Calculated properties

compound	symmetry	system	experimental value	method	remark	result
ScBi2S4Br	C2/m	-	-	BEEF-vdW	-	softest optical mode frequency at q = 0 (negative if unstable) 42.37 cm⁻¹
Sn3S2SeTe3	R3, #146	-	-	rVV10	-	C33 26.65 GPa; C44 6.45 GPa; νH 0.381
M-YTaO4	C2/c, #15	pressure: 4.5 GPa	YTaO4 (P2/c) at ambient pressure: volume = 12.25 Å³/atom (diffraction)	DFT (PBEsol)	-	average volume per atom 11.8 Å³/atom
MnCoPtNi	Pmmm, #47	+1.5% biaxial (001) strain at constant perpendicular cell length	-	DFT (r2SCAN)	without LO-TO splitting	ω_max(Γ) 252 cm⁻¹
BaSrScSbO6	Cm, #8	-	-	hybrid DFT (HSE06)	-	theoretical Eg 5.49 eV
RhPtZnGa	Pmmm	-	-	DFT (PBEsol)	-	ρ(300 K) 8.1 micro-ohm cm
In3GaS2Se4	P1, #1	-	-	DFT (PBEsol)	-	bulk modulus K 26 GPa
BaCaW2S8	I-4	-	-	r2SCAN+D3(BJ)	-	effective mass of electrons 1.03 m_e
tetragonal PtS	-	-	-	DFT (r2SCAN)	-	shear modulus (VRH average) 35.60 GPa; Hill-averaged Young's modulus 98.71 GPa; C11 214.8 GPa; C12 58.20 GPa; C13 128.0 GPa; C33 322.6 GPa
SrIn4Bi2	C2/m, #12	-	-	DFT (PBEsol)	-	mass density 8.083 g cm⁻³; average distance from each atom to its closest neighbor 3.235 angstrom; lattice parameter a 11.40 angstrom; cell parameter along the b axis 4.435 angstrom; c 8.022 angstrom; ∠(a, c) of the conventional cell 102.1 deg
MgScAlO4	Imma, #74	-	-	r2SCAN+D3(BJ)	-	ΔHf -3.40 eV per atom
HfRuIrTl	F-43m, #216	-	-	PET-OMAD-S (machine-learned potential)	-	ΔHf -0.26 eV per atom